When rhombohedral In4AlAs2Sb3 [R3m] is calculated with DFT-PBEsol, the lattice parameter along the a axis is 4.436 angstrom, the lattice parameter c is 54.42 angstrom, the theoretical density is 5.380 g/cm3 and the mean distance to the closest neighbouring atom is 2.692 angstrom.
In the lab, AlN (F-43m) shows a smallest direct gap of 5.93 eV (film, spectroscopic ellipsometry). We ran PBE0+D4 on AlN [F-43m] and found that its calculated smallest direct gap is 6.066 eV.
As measured, CdTe (zincblende, F-43m) has a band gap of 1.56 eV (300 K). When cinnabar-type cadmium telluride [P3221] is calculated with PBE+D4, the calculated band gap E_g is 0.48 eV.
We ran DFT-r2SCAN on CdSnSbBi [Pmm2] (-3% biaxial strain in the (100) plane) and found that its density of states within about 0.2 eV of the Fermi energy is 0.417 states/eV per atom and its average Fermi velocity is 7.245 10⁵ m/s.
When tetragonal Sc2ZnPb [P4/mmm] (+4.5% uniaxial strain along [100]) is calculated with DFT (LDA), the calculated band gap E_g is 0.00 eV.
We ran DFT-PBE on anatase-type zirconium dioxide (remark: doubtful) and found that its harmonic mean of the directional hole effective masses is 1.868 m0.
We ran revPBE on Pt [Im-3m] (remark: doubtful) and found that its total energy with respect to the face-centered cubic phase is 81.09 meV per atom.
We ran HSE06@PBE on monoclinic CdAlS2Cl [P2/m] (at 4.5 GPa) and found that its calculated band gap E_g is 2.44 eV.
We ran DFT (LDA) on Hf3Zr2N5 [I4/mmm] (+4.5% shear strain between [100] and [001]) and found that its density of states within about 0.2 eV of the Fermi energy is 0.306 states/eV per atom, its E(ε) − E(0) is 9.459 meV per atom and its τ_shear is 5.975 GPa.
When trigonal ZrSiGe2 [P3m1] is calculated with DFT-PBE, the formation enthalpy is 0.31 eV per atom.
When orthorhombic Hf3Si3N8 [Imm2] (at 4 GPa) is calculated with DFT (LDA), the volume per atom is 10.7 Å3/atom.
We ran DFT-PBE on monoclinic V2TaCrC4 [C2/m] (remark: doubtful: it includes the strain energy of another functional's geometry) and found that its formation enthalpy is -0.36 eV per atom.
We ran DFT-r2SCAN on orthorhombic Zn2SSe [Pmn21] (-0.8% biaxial strain in the (010) plane) and found that its E(ε) − E(0) is 1.095 meV per atom and its average in-plane normal stress (+ tensile, − compressive) is -1.046 GPa.
We ran PBE+D3(BJ) on trigonal TiSn3S7Se [P3m1] (-2.4% uniaxial strain along [1-100]) and found that its lattice parameter along the a axis is 3.558 angstrom, its lattice parameter c is 23.47 angstrom, its theoretical density is 4.497 g/cm3, its mean distance to the closest neighbouring atom is 2.524 angstrom, its smallest first-neighbour distance of sulfur is 2.403 angstrom and its maximum distance from S to its first-shell neighbors is 2.571 angstrom.
We ran DFT-PBEsol on rhombohedral K4PBr [R-3m] (on the lattice of K4PCl) and found that its mean distance to the closest neighbouring atom is 3.157 angstrom and its average nearest-neighbor distance at the 8-coordinate Br site is 3.451 angstrom.
We ran DFT-PBEsol on monoclinic MnRhSb6 [C2/m] and found that its average nearest-neighbor distance at the 6-coordinate Rh site is 2.608 angstrom.
We ran DFT-PBE on Fe7Ni [C2/m] (+2% biaxial strain in the (001) plane) and found that its density of states within about 0.2 eV of the Fermi energy is 0.908 states/eV per atom, its degree of spin polarisation around E_F is 3.29 % and its max. atomic spin moment m_s is 2.344 μ_B.
When orthorhombic GeSi11 [Pmm2] (+3% uniaxial strain along [010], other dimensions held) is calculated with Tersoff (force field), the E(ε) − E(0) is 9.776 meV per atom and the axial stress under uniaxial loading (tensile positive) is 5.073 GPa.
When cubic KLaHfRuO6 [F-43m] is calculated with DFT-r2SCAN, the density of states within about 0.2 eV of the Fermi energy is 0.237 states/eV per atom, the degree of spin polarisation around E_F is -100 % and the max. atomic spin moment m_s is 1.439 μ_B.
We ran DFT-r2SCAN on TaGeSi [Fdd2] and found that its density of states within about 0.2 eV of the Fermi energy is 0.240 states/eV per atom.
We ran PBE0@PBE on BaCaSb4O12 [P-31m] (+1.6% biaxial strain in the (0001) plane) and found that its calculated smallest direct gap is 5.248 eV.
When orthorhombic GeSiO4 [Cmmm] (+2% biaxial strain in the (001) plane) is calculated with rigid-ion Morse (force field), the E(ε) − E(0) is 9.594 meV per atom and the average in-plane normal stress (+ tensile, − compressive) is 8.155 GPa.
When monoclinic MnFe2CoNi8 [C2/m] (+2% uniaxial strain along [100]) is calculated with DFT-PBEsol, the density of states within about 0.4 eV of the Fermi energy is 0.871 states/eV per atom, the degree of spin polarisation around E_F is -42.25 % and the max. atomic spin moment m_s is 3.103 μ_B.
When Nb [Im-3m] is calculated with DFT (LDA), the density of states within about 0.2 eV of the Fermi energy is 1.465 states/eV per atom and the average Fermi velocity is 5.792 10⁵ m/s.
We ran DFT-PBE on monoclinic Zr3GeO8 [P2/m] and found that its theoretical density is 5.352 g/cm3, its mean distance to the closest neighbouring atom is 2.022 angstrom, its lattice parameter along the a axis is 4.791 angstrom, its unit cell dimension b is 3.198 angstrom, its lattice parameter c is 9.605 angstrom and its conventional-cell β is 90.98 °.
We ran DFT-PBE on orthorhombic Nd2Mn3Ge3Si2 [Ibam] (remark: 4f levels left out) and found that its calculated E_g sampled on the k-grid (possibly larger than the full-zone gap, set to 0 when less than 0.1 eV) is 0.00 eV.
When HfZr3S8 [P-43m] is calculated with DFT-r2SCAN (remark: doubtful: it includes the strain energy of another functional's geometry), the formation enthalpy is -1.57 eV per atom.
We ran PET-OMAD-S (machine-learned potential) on orthorhombic PbMgSSe [Pmm2] (remark: without LO-TO splitting) and found that its highest phonon wavenumber at q = 0 (without LO–TO splitting) is 279 cm-1.
When orthorhombic BaPbTi2O6 [Pmm2] (-1.5% biaxial strain in the (100) plane) is calculated with DFT-PBE, the calculated band gap E_g is 2.16 eV.
We ran DFT (LDA) on orthorhombic Hf2GaAl [Cmmm] and found that its volume per atom is 17.5 Å3/atom.
We ran DFT-PBEsol on hexagonal CaPd5 [P6/mmm] (+1.6% biaxial strain in the (0001) plane) and found that its out-of-plane strain ε_⊥ for the (0001) orientation is -1.129 %.
When orthorhombic HfGeO4 (hafnium germanate) [Pmn21] is calculated with vdW-DF2, the calculated band gap E_g is 3.64 eV.